CNSOF5 (P-1): calculated and measured properties

Volume
- calculated, r2SCAN+rVV10: 12.24 Å³/atom
- measured: 13.44 Å³/atom (diffraction)